Q: What does r2SCAN give for Fe3NiSi [P213]?
A: The theoretical density is 7.31 g/cm^3, the decomposition energy ΔEd (compound minus competing phases) is 4 meV per atom, the atomisation energy per atom is 4.92 eV/atom and the DOS(EF) is 0.71 per eV per atom.

Q: What does AMSET (on r2SCAN's bands) give for In3AsP2 [Cc]?
A: The electron mobility μn in the solar cell is 4538.2 cm²/(V s) and the μh in the photovoltaic cell is 159.9 cm²/(V s).

Q: What does r2SCAN give for ZnCd2S3 [Cmc2_1]?
A: The theoretical density is 4.60 g/cm^3, the decomposition energy ΔEd (compound minus competing phases) is 4 meV per atom and the atomisation energy per atom is 2.94 eV/atom.

Task: estimate the r2SCAN result for TiMg6O8 [Fm-3m].
Answer: modulus of rigidity 109 GPa and E 263 GPa

Task: estimate the r2SCAN result for the (001) surface plane of Co9LaSi4 [I4/mcm].
Answer: workfunction 3.3 eV

Task: estimate the HSE06+D3 result for ordered CdTe0.5S0.5 [P-4m2].
Answer: theoretical minimum direct band gap 1.44 eV, theoretical SOC-corrected band gap 1.21 eV, theoretical density 5.56 g/cm^3 and decomposition energy ΔEd (compound minus competing phases) 38 meV per atom

Task: estimate the r2SCAN+U result for Na2Ni3O5 [P-1].
Answer: theoretical minimum direct band gap 0.79 eV

Q: What does HSE06 give for ordered Mg0.25Zn0.75S [P-43m]?
A: The theoretical energy band gap is 3.6 eV.
When Mg0.25Zn0.75S (alloy, P63mc) is measured, the band gap is 3.95 eV (film, 300 K, optical transmission).